DFT results

Within GGA-PBEsol, 10H-zinc(II) sulfide is found to have a volume of 19 Å³ per atom. As measured, it has a volume of 19.76 Å³/atom (10-layer polytype, diffraction).

AlInN2 (P3m1) (-1.5% [0001] uniaxial strain) was studied in GGA-PBEsol, where its lattice constant a equals 3.329 Å, its lattice constant c equals 10.69 Å, its density equals 5.498 g/cm³, its mean distance to the nearest neighbour equals 1.965 Å, its shortest distance from Al to its first shell of neighbours equals 1.864 Å and its longest distance from Al to its first shell of neighbours equals 1.989 Å.

Within GGA-PBEsol, InSc2N3 (C2/m) is found to have a formation energy of -1.3 eV per atom.

germanium (Ge) was studied in GFN1-xTB (tight binding), where its volume equals 24 Å³ per atom. In the lab, Ge (Fd-3m) shows a volume of 22.64 Å³/atom (298 K, diffraction).

MnP-type NiSi (Pnma) (at 6 GPa) was studied in r²SCAN, where its lattice constant a equals 5.070 Å, its lattice constant b equals 3.319 Å, its lattice constant c equals 5.480 Å, its density equals 6.253 g/cm³, its mean distance to the nearest neighbour equals 2.247 Å and its shortest distance from Si to its first shell of neighbours equals 2.247 Å. Experimentally, NiSi (B31 (MnP type), Pnma) at ambient pressure has a density of 5.86 g/cm³. Experimentally, NiSi (orthorhombic Pnma) has a = 5.178, b = 3.331 Å (Pnma setting, powder XRD, on the paper's own axes).

Mo3WO12 (Pm) ((001) plane strained biaxially by +2.4%, remaining dimensions unchanged) was studied in rVV10, where its theoretical band gap equals 1.7 eV.

Within rev-vdW-DF2, Sn2SeTe (Pmn2_1) (constrained to the Ge2SeTe lattice) is found to have a density of states within about 0.2 eV of the Fermi level of 0.076 states/eV per atom.

Within PET-MAD-S 1.6 (machine-learned potential), AlGaB2N4 (P1) (P1 site ordering, fraction of unlike pairs = 58%) is found to have a volume of 9 Å³ per atom.

Within PW91, BiRuO3 (R3c) is found to have a density of states within about 0.2 eV of the Fermi level of 0.690 states/eV per atom.

Sn4SSeTe2 (Pm) was studied in PET-OMAD-S (machine-learned potential), where its bulk modulus equals 32 GPa.

Within SevenNet-l3i5+D3(BJ) (machine-learned potential), indium sulphide (In2S3) (R-3m) is found to have a volume of 22 Å³ per atom. Experimentally, In2S3 (R-3c) has a volume of 21.83 Å³/atom (diffraction).

A sheet of Bi5SbSeTe8 (biaxially strained in plane by -1%) was studied in r²SCAN, where its hole mass (harmonic mean over directions) equals 0.663 m_e, its energy relative to the unstrained cell equals 1.691 meV/atom and its mean in-plane stress, positive in tension equals -0.810 N/m.

Within LDA, Ga3InSe4 (P3m1) is found to have a mean electron effective mass of 0.07 electron masses.

1T-stannic selenide (-3% [1-100] uniaxial strain) was studied in revPBE+D3(BJ), where its lowest optical phonon at the zone centre (negative if imaginary) equals 132.2 cm⁻¹.

Within PBE+D3(BJ), tetradymite-type Sb2SeTe2 is found to have a volume of 30 Å³ per atom. As measured, it has a volume of 30.32 Å³/atom (302 K, diffraction).

Zn4ZrP2As2 (P4/mmm) (+2% biaxial strain in the (001) plane) was studied in SevenNet-l3i5 (machine-learned potential), where its energy relative to the unstrained cell equals 5.854 meV/atom and its mean in-plane stress, positive in tension equals 2.258 GPa.

Within GW (G0W0 from PBE), ScAlGa2N4 (Pm) (+1.8% shear strain between [001] and [100]) is found to have a theoretical band gap of 3.8 eV.

YRu3SnSi (P-6m2) was studied in RPBE, where its net magnetic moment equals 0.1 μB per atom.

Within GGA-PBE, WSiC2 (P63mc) (-3% biaxial strain in the (0001) plane) is found to have a lattice constant a of 3.015 Å, a lattice constant c of 11.43 Å, a density of 8.708 g/cm³, a mean distance to the nearest neighbour of 1.912 Å, a shortest distance from Si to its first shell of neighbours of 1.837 Å and a longest distance from Si to its first shell of neighbours of 1.950 Å.

AlIn5P6 (Cm) (+1.5% [001] uniaxial strain) was studied in SevenNet-0 (machine-learned potential), where its energy relative to the unstrained cell equals 1.140 meV/atom and its uniaxial stress, positive in tension equals 0.976 GPa.

rock salt indium(II) telluride was studied in PET-OMat-S (machine-learned potential), where its bulk modulus equals 48 GPa. When it is measured, the bulk modulus is 69.7 GPa (6-coordinate).

Within GGA-PBE, Nd2SbO2 (I4/mmm) (-2% biaxial strain parallel to (110)) is found to have a net magnetic moment of 1.2 μB per atom.

Hf2GeSiO8 (Pm) was studied in GGA-PBEsol, where its hole mass (harmonic mean over directions) equals 1.746 m_e.

Within GGA-PBE, wurtzite cadmium(II) sulfide is found to have a lattice constant a of 4.189 Å, a lattice constant c of 6.817 Å, a density of 4.632 g/cm³ and a mean distance to the nearest neighbour of 2.561 Å. In the lab, CdS (P63mc) shows a = 5.83 Å and a density of 4.82 g/cm³ (hexagonal, 298 K).